Simulation summary

GaTi2Hf (#123); PET-MAD-S 1.6 (machine-learned potential); cell volume per atom: 17.4 A^3/atom
CdPd7 (#225), -2.4% axial strain in the [110] direction; GFN1-xTB (tight binding); cell volume per atom: 15.9 A^3/atom
MgNi2Sb (Fm-3m); DFT (LDA); cell volume per atom: 13.8 A^3/atom; vs experimental value: volume 13.84 Å³/atom (diffraction)
Al4Cu2Rh (#166); DFT-PBEsol; cell volume per atom: 14.2 A^3/atom
RhY2Si2 (#127); r²SCAN-L; cell volume per atom: 19.1 A^3/atom
Mo2HfC3 (#164); AM05; cell volume per atom: 10.7 A^3/atom
PbPtPO6 (#149); hybrid DFT (HSE06); cell volume per atom: 11.6 A^3/atom
barium hexafluorostannate (#225), -0.8% isotropic strain within the (001) plane; hybrid DFT (HSE06); cell volume per atom: 23.4 A^3/atom
Mg6SeO5 (#157); DFT (r2SCAN); cell volume per atom: 13.5 A^3/atom
Sc3Zr (Pm-3m); DFT (r2SCAN); cell volume per atom: 24.2 A^3/atom
TiTaMnPt (F-43m); DFT (r2SCAN); cell volume per atom: 15.0 A^3/atom
GeSiO4 (Cc); r²SCAN+D3(BJ); cell volume per atom: 15.0 A^3/atom
nitrosyl chloride (#14), P = 6 GPa; rVV10; cell volume per atom: 14.9 A^3/atom
ordered Sc0.5Al0.5N (#115), -2% isotropic strain within the (001) plane; DFT (r2SCAN); cell volume per atom: 12.2 A^3/atom
In3AlAs4 (Pmm2); MACE-MPA-0 (machine-learned potential); cell volume per atom: 27.9 A^3/atom
B2CSe (#122), P = 5 GPa; DFT-PBEsol; cell volume per atom: 9.5 A^3/atom